compound; symmetry; system; experiment; functional; remark; result
orthorhombic WTi₃O₈ (tungsten titanium oxide); Cmmm, no. 65; Ta_Ti (site 1 of 2), substituted fraction x = 1/6; -; WC; -; density of states within about 0.4 eV of the Fermi energy 0.495 states/eV per atom
tetragonal BaZnAsF; P4/nmm, no. 129; (100) surface plane, d_slab = 6.3 Å; -; HSE06@PBE; -; calculated VBM–CBM gap 1.26 eV
rhombohedral CaMgS₂ (calcium magnesium sulfide); R3̄m, no. 166; (101̄0) surface plane, d_slab = 6.7 Å; -; HSEsol; -; ionization potential 5.72 eV
orthorhombic TiCr₂Si₆ (titanium chromium silicide); C222, no. 21; -; -; PBE; -; formation energy from the elements -0.37 eV per atom
rock salt hafnium nitride; Fm3̄m, no. 225; -; shear modulus 141 GPa (isotropic average), Young's modulus 420 GPa (ceramic, 298 K, 5% porosity), C11 679 GPa (295 K, neutron scattering), C12 119 GPa (295 K, neutron scattering), C44 150 GPa (rock salt); WC; -; "density of states within about 0.4 eV of the Fermi energy 0.299 states/eV per atom; VRH shear modulus G 167.2 GPa; Young's modulus E in the Hill approximation 419.7 GPa; elastic stiffness coefficient c11 619.2 GPa; elastic stiffness coefficient c12 119.4 GPa; elastic stiffness coefficient c44 127.0 GPa"
orthorhombic FeCoPt intermetallic; Imm2, no. 44; (100) surface plane, d_slab = 3.9 Å; -; RPBE; -; "density of states within about 0.2 eV of the Fermi energy 1.167 states/eV per atom; spin polarization P close to the Fermi level -67.77 %; maximum spin magnetic moment on a single atom 2.947 Bohr magnetons"
AlB2-type niobium diboride; P6/mmm, no. 191; +1.2% biaxial strain in the (0001) plane; -; rev-vdW-DF2; -; density of states within about 0.4 eV of the Fermi energy 0.318 states/eV per atom
wurtzite Si₀.₅Ge₀.₅; -; (101̄0) surface plane, 13.6 Å slab, dangling bonds saturated with H; -; r2SCAN; -; electron affinity χ 3.51 eV
monoclinic YScSiO₅; C2, no. 5; Cl_O (site 3 of 10), substituted fraction x = 1/20; -; LDA; doubtful: it includes the strain energy of another functional's geometry; substitution energy 5.89 eV
chalcopyrite silver indium telluride; -; -; smallest direct gap 1.12 eV (300 K, absorption); HSE06@PBE; -; calculated smallest valence-to-conduction band gap at the same k-point 0.855 eV
Li3PSe4; I-42m; (100) surface, 11.9 Å film; -; PET-OMAD-S+D3(BJ) (machine-learned potential); -; γ_surf 0.62 J/m2
Ga4As3P; P-43m; neutral As-on-Ga antisite, 32-atom cell, from the pure elements; -; PBE+D3; doubtful: it includes the strain energy of another functional's geometry; E_form 2.19 eV
tetragonal copper(I) sulfide; -; -; Cu2S (orthorhombic): formation enthalpy -79.5 kJ/mol (298 K); PET-OMAD-S (machine-learned potential); -; formation energy from the elements -0.16 eV per atom
orthorhombic ordered Ge₀.₅Si₀.₅O₂; C222₁, no. 20; (110) surface plane, d_slab = 15.0 Å; -; PBE; -; calculated VBM–CBM gap 3.94 eV
AlB2-type lutetium diboride; P6/mmm, no. 191; -; -; rev-vdW-DF2; -; density of states within about 0.4 eV of the Fermi energy 0.282 states/eV per atom
B2 KCl; Pm-3m; (110) surface, 16.3 Å film; KCl (Fm-3m): mean surface energy 0.11 J/m² (298 K); PBE; -; γ_surf 0.18 J/m2